{"compound": "hexagonal tricobalt nitride", "method": "PBE", "remark": "doubtful", "formation energy [eV atom⁻¹]": 0.1}
{"compound": "α-tin selenide", "space_group": "No. 62", "method": "GW (G₀W₀@PBE)", "theoretical energy gap [eV]": 0.8, "experiment": "band gap 0.9 eV (Pnma, indirect)"}
{"compound": "wolframite-type nickel tungstate", "system": "+0.75% biaxial strain in the (001) plane", "method": "PBE", "volume per atom [Å^3/atom]": 11, "experiment": "unstrained NiWO4 (P2/c): volume 10.65 Å³/atom (diffraction)"}
{"compound": "tetragonal Al₃Ni₂Co", "space_group": "No. 123", "system": "-1% biaxial strain in the (001) plane", "method": "PBEsol", "lattice constant a [Å]": 2.829, "cell length c [Å]": 17.39, "mass density [g/cm³]": 6.140, "mean nearest-neighbor separation [Å]": 2.466, "shortest Al–neighbor distance in the first coordination shell [Å]": 2.457, "d_max from Al to its first coordination shell [Å]": 2.928}
{"compound": "cubic BiCdLi", "space_group": "No. 216", "method": "r²SCAN", "isotropic aggregate V_P [km s⁻¹]": 3.069, "aggregate shear-wave velocity V_S [km s⁻¹]": 1.722, "elastic Debye temperature θ_D [K]": 190.6}
{"compound": "tetragonal ordered Hf₀.₇₅Ti₀.₂₅S₂", "space_group": "No. 121", "system": "at 6 GPa", "method": "CHGNet 0.3.0 (machine-learned potential)", "volume per atom [Å^3/atom]": 19}
{"compound": "orthorhombic AlGaY₂N₄", "space_group": "No. 25", "method": "PBE", "volume per atom [Å^3/atom]": 14}
{"compound": "wurtzite GaP", "space_group": "P63mc", "system": "-2.4% uniaxial strain along [0001], other dimensions held", "method": "GFN1-xTB (tight binding)", "strain energy E_s [meV per atom]": 6.192, "uniaxial stress (+ tensile, − compressive) [GPa]": -3.733}